Computed values

We ran PET-MAD-S 1.6 (machine-learned potential) on Rb5PCl2 in P4/mmm and found that its mean atomic volume is 55.5 A^3/atom.

In experiments on SiO2 (P41212), the volume is 14.27 Å³/atom (296 K, diffraction). When alpha-cristobalite SiO2 is calculated with DFT (LDA), the mean atomic volume is 11.9 A^3/atom.

When In3AlB2N6 in Cm is calculated with DFT-r2SCAN, the mean atomic volume is 11.1 A^3/atom.

When DyNi4P12 in Im-3 is calculated with DFT-PBE, the mean atomic volume is 14.5 A^3/atom.

We ran DFT-PBEsol on BaZrPb2Se7 in Imma and found that its crystal density is 5.946 g/cc, its average nearest-neighbor distance ⟨dNN⟩ is 2.819 Å, its lattice parameter a is 8.707 Å, its b-axis lattice constant is 9.594 Å, its c-axis length is 15.99 Å and its average distance from the Se site to the atoms in its nearest-neighbour shell is 2.803 Å.

We ran rev-vdW-DF2 on PbSeO3 in P21/m (-0.5% uniaxial strain along [100]) and found that its directionally averaged hole effective mass (harmonic mean) is 1.971 m₀, its elastic strain energy is 0.112 meV/atom and its uniaxial stress σ (positive in tension) is -0.325 GPa.

We ran PET-OMat-S (machine-learned potential) on Mn6GeSi in P4/mmm (remark: not the ground state) and found that its elastic stiffness constant C44 is 127.3 GPa.

When ScB4As5 in R3m is calculated with DFT-PBEsol, the lattice parameter a is 3.362 Å, the c-axis length is 47.22 Å, the crystal density is 4.989 g/cc and the average nearest-neighbor distance ⟨dNN⟩ is 2.125 Å.

We ran DFT (LDA) on a two-dimensional crystal of ScSbSe3 and found that its theoretical direct band gap is 1.359 eV.

We ran DFT-r2SCAN on Pb2ZrTiO6 in P4/mmm and found that its mean atomic volume is 13.3 A^3/atom.

We ran DFT-PBEsol on NbMn2Al in Fm-3m (remark: without LO-TO splitting) and found that its ω_max(Γ) is 348 cm⁻¹.

We ran DFT-PBE on alpha-GeTe in R3m (-0.8% biaxial strain in the (10-10) plane) and found that its frequency of the lowest Γ-point optical mode (negative values denote imaginary frequencies) is 103.1 cm⁻¹.

When cubic perovskite NaMgF3 is calculated with DFT-PBEsol, the theoretical direct band gap is 6.421 eV.

We ran PET-OMAD-S (machine-learned potential) on HfTi3Si8 in Amm2 and found that its G_VRH is 96.09 GPa, its E_VRH is 232.2 GPa, its Poisson's ratio from the Hill-averaged bulk and shear moduli is 0.208, its polycrystalline longitudinal sound velocity is 7.051 km s⁻¹, its transverse elastic wave velocity in the polycrystal is 4.281 km s⁻¹ and its Debye temperature from elastic wave velocities is 578.5 K.

When SnGe2SiO8 in Pmmm (-1.5% biaxial strain in the (001) plane) is calculated with PBE0@PBE, the theoretical direct band gap is 4.310 eV.

When Li2SrHfGe2 in P-62m (-3.6% uniaxial strain along [11-20]) is calculated with PET-MAD-S 1.6+D3(BJ) (machine-learned potential), the elastic strain energy is 7.278 meV/atom and the uniaxial stress σ (positive in tension) is -3.280 GPa.